Calculated properties

* trigonal Sc2InN3 [P-3m1, No. 164], (0001) plane strained biaxially by -1.2%: r2SCAN mean atomic volume 11.7 Å³ per atom
* orthorhombic Ga5Sb3Se3 [Pmm2, No. 25]: PBEsol mean atomic volume 27.7 Å³ per atom
* cubic TaCoSi [F-43m, No. 216]: r2SCAN mean atomic volume 14.6 Å³ per atom
* cubic InSnSb [F-43m, No. 216]: PBEsol+D3(BJ) mean atomic volume 29.9 Å³ per atom
* hexagonal MgTi5 [P-6m2, No. 187], under 5 GPa: r2SCAN+D3(BJ)-ATM mean atomic volume 17.0 Å³ per atom
* GdIr2Si2 [I4/mmm], -2% biaxial strain in the (001) plane: HSEsol mean atomic volume 15.7 Å³ per atom
* tetragonal TiRuAl6 [P4/mmm, No. 123]: PBEsol mean atomic volume 14.8 Å³ per atom
* orthorhombic Rb2PbSb2 [Ibam, No. 72]: vdW-DF-C09 mean atomic volume 43.3 Å³ per atom
* SnSiO4 [Cmmm], at 10 GPa: r2SCAN mean atomic volume 9.5 Å³ per atom
* Fe2NiGa [F-43m]: LDA mean atomic volume 11.0 Å³ per atom [measured: Fe2NiGa (Fm-3m): volume 12.07 Å³/atom (diffraction)]
* rhombohedral CaNiF6 [R-3, No. 148], +4.5% uniaxial strain parallel to [1-100]: r2SCAN+rVV10 mean atomic volume 12.5 Å³ per atom
* monoclinic W5Nb3 [Pm, No. 6]: r2SCAN mean atomic volume 16.9 Å³ per atom
* cubic HfAuLi2 [F-43m, No. 216]: PBEsol mean atomic volume 16.4 Å³ per atom
* TiWZn4 [F-43m]: PBEsol mean atomic volume 13.8 Å³ per atom
* cubic WO2 [Fm-3m, No. 225], (001) plane strained biaxially by -1%: MS-B86bl mean atomic volume 10.0 Å³ per atom [measured: unstrained WO2 (P21/c): volume 11.09 Å³/atom (diffraction)]
* monoclinic Sr2PdPtH8 [C2/m, No. 12]: r2SCAN+SOC mean atomic volume 12.3 Å³ per atom
* trigonal InAl5As3Sb3 [P3m1, No. 156], (11-20) plane strained biaxially by -1.5%: PBEsol mean atomic volume 26.3 Å³ per atom
* BeO [P42/mnm], at 10 GPa: Tersoff (force field) mean atomic volume 7.6 Å³ per atom [measured: BeO (P42/mnm) at ambient pressure: volume 6.97 Å³/atom (diffraction)]
* monoclinic LaGdY2Bi2 [C2/m, No. 12]: HISS mean atomic volume 30.5 Å³ per atom
* rhombohedral ZnAlAsSe [R3m, No. 160]: PBEsol mean atomic volume 22.6 Å³ per atom
* cubic Li2O [Fm-3m, No. 225]: rigid-ion Morse (force field) mean atomic volume 8.2 Å³ per atom [measured: volume 8.19 Å³/atom (diffraction)]
* rhombohedral ZnBiAsSe [R3m, No. 160]: r2SCAN mean atomic volume 29.7 Å³ per atom
* K2PbSe2O8 [R-3m]: PBEsol mean atomic volume 15.2 Å³ per atom
* tetragonal CdY2Ag [P4/mmm, No. 123], (001) plane strained biaxially by +1.2%: optB86b-vdW mean atomic volume 24.6 Å³ per atom
* tetragonal ordered InAs0.8Sb0.2 [I-4m2, No. 119], +2.4% uniaxial strain parallel to [001]: SOGGA mean atomic volume 29.3 Å³ per atom
* cubic SbAlO3 [Pm-3m, No. 221]: LDA mean atomic volume 10.1 Å³ per atom
* monoclinic MoGaO3 [P21/m, No. 11]: PBEsol (remark: not the ground state) mean atomic volume 12.7 Å³ per atom
* Ta2Nb3WC4 [Pm]: r2SCAN mean atomic volume 12.6 Å³ per atom
* tetragonal VPd2Zn [P4/mmm, No. 123]: r2SCAN mean atomic volume 13.9 Å³ per atom
* cubic MgScAgNi [F-43m, No. 216]: HISS mean atomic volume 17.0 Å³ per atom
* trigonal Nb2VAu9 [P-3m1, No. 164]: PBEsol mean atomic volume 17.2 Å³ per atom
* hexagonal InSbO2 [P63/mmc, No. 194]: SevenNet-0 (machine-learned potential) mean atomic volume 16.6 Å³ per atom